PBEsol predicts that CdZn3O4 (Cm) (+2% biaxial strain in the (100) plane) (remark: doubtful: the gap is so narrow that the bands may be inverted) has a directionally averaged hole effective mass (harmonic mean) of 0.214 m₀. r2SCAN predicts that monoclinic GaIn₃N₃As (No. 6) (uniaxial strain ∥ [100]: -3.6%, transverse dimensions constant) has a mean nearest-neighbor separation of 2.125 Å, a minimum first-shell coordination distance d_min of As of 2.339 Å and a maximum first-shell bond length around arsenic of 2.476 Å. LDA gives IrP4 (Immm) (remark: without LO-TO splitting) a highest optical phonon frequency at Γ of 333 cm⁻¹. Measurements on Fe0.3333Co0.3333Ni0.3333 (alloy, Fm-3m) find a saturation moment per atom of 1.7 μB (5 K, SQUID magnetometry). PBE predicts that FeCoNi (P3m1) has a magnetization M of 1.60 μ_B/atom. PBEsol predicts that rhombohedral W₄Ti (No. 166) has an enthalpy of formation of -0.10 eV per atom. GFN1-xTB (tight binding) predicts that GeSi2 (I-4m2) (remark: without LO-TO splitting) has a highest optical phonon frequency at Γ of 433 cm⁻¹. PBEsol predicts that orthorhombic aluminium niobate (No. 30) has a volume per atom of 10.1 Å³/atom. r2SCAN gives tetragonal SnBaCs₂Br₂Cl₄ (No. 139) a density ρ of 3.367 g/cm^3, a mean nearest-neighbor separation of 3.102 Å, a lattice parameter a of 8.161 Å, a c-axis lattice parameter of 12.19 Å and an average of the 6 shortest interatomic distances from the Ba site of 3.033 Å. TPSS predicts that TiBrCl (P4/nmm) has a max. atomic spin moment ms of 1.703 μ_B. PET-OMAD-S (machine-learned potential) predicts that trigonal Al₅GaN₄As₂ (No. 156) has a volume per atom of 14.0 Å³/atom. r2SCAN gives trigonal MoCrN₂ (No. 164) (P3̄m1 ordering, 12% unlike pairs) (remark: doubtful: it includes the strain energy of another functional's geometry) an energy difference ΔE with respect to the P3m1 arrangement having 12% dissimilar-atom pairs of 1.045 meV/atom. MS2 predicts that rhombohedral AlY₂ScO₆ (No. 146) (cell parameters taken from ScIn₂AlO₆) has a calculated E_gap of 5.04 eV.